Simulation summary

DFT (r2SCAN) gives V2IrC (R3m) a calculated band-gap energy of 0.00 eV.
optB86b-vdW gives Zr2Co2NiIr (C2/m) a calculated band-gap energy of 0.00 eV.
DFT (r2SCAN) predicts that HfScAu8Zn2 (P-1) (at 3 GPa) has a calculated band-gap energy of 0.00 eV.
hybrid DFT (HSE06) predicts that AgMnO₂ (P2/c, monoclinic) (fixed NaMnO₂ cell) has a calculated band-gap energy of 2.49 eV. Experiment gives unstrained AgMnO2 (C2/m) a band gap of 1.43 eV (powder, indirect optical transition).
GW (G0W0 from HSE06) predicts that ordered Sn₀.₅Ge₀.₅O₂ (Cmmm, orthorhombic) has a calculated band-gap energy of 3.67 eV.
hybrid DFT (HSE06) predicts that Pb₃W₂N₆ (I4/mmm, tetragonal) (fixed Ca₃W₂N₆ cell) has a calculated band-gap energy of 0.00 eV.
mTASK predicts that MgCd₃Se₂Te₂ (Cmm2, orthorhombic) has a calculated band-gap energy of 2.52 eV.
HSE03 gives ScZr₃Ge₂ (P4̄m2, tetragonal) a calculated band-gap energy of 0.00 eV.
B1WC gives ScAgTe₂ (R3m, rhombohedral) a calculated band-gap energy of 1.11 eV.
hybrid DFT (HSE06) predicts that Nb₂CuAl₃ (R3̄m, rhombohedral) has a calculated band-gap energy of 0.00 eV.
DFT (PBEsol) predicts that BaMg₄La (F4̄3m, cubic) has a calculated band-gap energy of 0.00 eV.
EV93 predicts that CsYS₂O₈ (P3̄m1, trigonal) has a calculated band-gap energy of 5.58 eV.